DFT results

rhombohedral ordered AlP0.4Sb0.6 in R3m; PET-MAD-S 1.6 (machine-learned potential) (remark: without LO-TO splitting); top optical phonon: 425 cm-1
GaAlN2 in R-3m, at 16 GPa; PBEsol on HSE06 bands with spin–orbit coupling; electron mobility at 300 K (mean over directions): 637.0 cm²/(V s); electron mobility at 300 K (in the basal plane): 601.3 cm²/(V s); electron mobility at 300 K (along c): 708.2 cm²/(V s); hole mobility at 300 K (mean over directions): 49.31 cm²/(V s); hole mobility at 300 K (in the basal plane): 50.65 cm²/(V s); hole mobility at 300 K (along c): 46.64 cm²/(V s); vs experiment: Al0.5Ga0.5N (alloy, P63mc): electron mobility = 33.6 cm²/(V s) (film, doped, 1.4e+18 carriers per cm³, 295 K, Hall mobility, van der Pauw Hall effect), electron mobility = 74 cm²/(V s) (film, 4.4e+18 carriers per cm³, n-type, Si-In co-doped); Al0.5Ga0.5N (alloy, wurtzite, P63mc): hole mobility = 2.7 cm²/(V s) (film, 2.2e+17 carriers per cm³, p-type, Mg-doped, on AlN/sapphire template)
trigonal ordered In0.5Ga0.5As0.75Sb0.25 in P3m1, -1% biaxial strain in the (0001) plane; rev-vdW-DF2; energy relative to the unstrained cell: 1.991 meV/atom; mean in-plane stress, positive in tension: -1.131 GPa
trigonal RbLiHgF6 in P312; TASK (remark: doubtful: a missing or small moment may come from starting with too little spin, or none); density of states within about 0.2 eV of the Fermi level: 1.157 states/eV per atom
tetragonal ZrPtCu2 in P4/mmm; OFR2 (remark: doubtful); mean Fermi velocity: 2.726 10⁵ m/s
BaSe2 in I4/mcm; DFT-HSE06; calculated band gap: 1.72 eV
monoclinic CdIn2Se2Te2 in C2; PET-MAD-S 1.6 (machine-learned potential); bulk modulus: 27 GPa
monoclinic Sc3BiSe4Cl4 in Cm; DFT (LDA); calculated band gap: 1.88 eV
BaCdOSe in P63mc; AM05; calculated smallest direct gap: 1.603 eV
ScNbO4 in Pnc2; SevenNet-0 (machine-learned potential); shear modulus (Hill average): 58.00 GPa; Young's modulus (Hill average): 154.2 GPa; Poisson's ratio (Hill average): 0.329; longitudinal speed of sound in a polycrystal: 7.031 km/s; transverse speed of sound in a polycrystal: 3.550 km/s; elastic Debye temperature: 515.6 K
orthorhombic V5Al in Cmmm, at 10 GPa; WC; density of states within about 0.2 eV of the Fermi level: 0.981 states/eV per atom
orthorhombic ordered ZnSe0.5Te0.5 in Pmm2; DFT-PBEsol; lowest optical phonon at the zone centre (negative if imaginary): 39.13 cm⁻¹; mean lattice thermal conductivity at 300 K: 9.622 W/(m K); mean lattice thermal conductivity at 300 K with a single isotope of each element: 9.934 W/(m K)
cubic RhPdCuAl in F-43m; DFT-PBEsol; bulk modulus: 200 GPa
trigonal Ti6Sc2O in P-3m1; DFT-PBEsol (remark: without LO-TO splitting); top optical phonon: 480 cm-1
Sr3OS2 in P-3m1; DFT-PBEsol; static permittivity: 16.9
rhombohedral Ge3Sn6C in R3m, at 1.5 GPa; PET-OMAD-S (machine-learned potential); volume: 26.3 Å³/atom